tetragonal Fe2As (P4/nmm): theory against experiment

Band gap: calculated: r2SCAN+rVV10 0.00 eV; OFR2 0.00 eV; LDA 0.00 eV; GGA-PBE 0.00 eV | expt.: 0 eV (metallic, no gap)
Volume: calculated: MACE-MPA-0 (machine-learned potential) 12.98 Å³/atom; GGA-PBE 12.98 Å³/atom; OFR2 13.03 Å³/atom; r²SCAN 13.02 Å³/atom; PET-OMat-S (machine-learned potential) 13.37 Å³/atom | expt.: 13.10 Å³/atom (diffraction)
Lattice constant a: calculated: GGA-PBE 3.67 Å | expt.: 3.634 Å (Cu2Sb type); 3.627 Å (Cu2Sb type); 3.628 Å (295 K, powder X-ray diffraction); 3.63 Å (Cu2Sb type)
Lattice constant c: calculated: GGA-PBE 5.785 Å | expt.: 5.97 Å (Cu2Sb type); 5.985 Å (Cu2Sb type); 5.973 Å (Cu2Sb type); 5.978 Å (295 K, powder X-ray diffraction)